Calculated properties

r2SCAN+SOC predicts that delafossite cuprous ferrite (R3̄m, #166) has a max. atomic spin moment m_s of 4.100 Bohr magnetons and a largest magnitude of the atomic orbital moment μ_L of 0.021 Bohr magnetons. As measured, it has an ordered moment of 4.4 μB (for Fe, by neutron diffraction).
DFT (LDA) predicts that CrNi (Pm-3m) has a max. atomic spin moment m_s of 1.988 Bohr magnetons.
PBE+U predicts that ZnNi₂K₃F₉ (P6₃/mmc, #194) has a max. atomic spin moment m_s of 1.830 Bohr magnetons.
DFT-r2SCAN gives AgNi2IO6 (R3) (+2% biaxial strain in the (0001) plane) (remark: not the ground state) a max. atomic spin moment m_s of 1.700 Bohr magnetons, a strain energy of 7.551 meV atom⁻¹ and a mean in-plane normal stress in the tension-positive convention of 5.187 GPa.
DFT-HSE06 gives WMnSrO₆ (P312, #149) a max. atomic spin moment m_s of 2.954 Bohr magnetons.
DFT-HSE06 predicts that C₁₄H₂₄N₂NiO₁₅P₄ (C2/c, #15) ((001)-plane biaxial strain: +2%, cell clamped out of plane) has a max. atomic spin moment m_s of 1.744 Bohr magnetons.
HLE17 predicts that double perovskite TaCrSr₂O₆ (alternating spin-up and spin-down (111) planes) has a max. atomic spin moment m_s of 2.902 Bohr magnetons.
HISS predicts that PbNiK₂O₄ (P2/m, #10) (alternating spin-up and spin-down (010) planes) has a max. atomic spin moment m_s of 1.781 Bohr magnetons.
TPSS predicts that MoCs₂F₆ (P3̄m1, #164) has a max. atomic spin moment m_s of 1.651 Bohr magnetons.
DFT-HSE06 gives Cr₃Ti₅C₂N₂ (C2, #5) (lattice fixed to that of Ti₅Mo₃C₂N₂) (remark: doubtful) a max. atomic spin moment m_s of 2.873 Bohr magnetons.
DFT-HSE06 predicts that Mn2N (P42/mnm) has a max. atomic spin moment m_s of 3.532 Bohr magnetons. As measured, Mn2N (orthorhombic, Pbcn) has an ordered moment of 1.6 μB (for Mn, 120 K).
DFT-PBEsol predicts that Cr₂CaS₄ (P2/m, #10) (two-up, one-down spin sequence) has a max. atomic spin moment m_s of 2.868 Bohr magnetons and a ΔE relative to the FM-initialised state of -1.712 meV per Cr atom.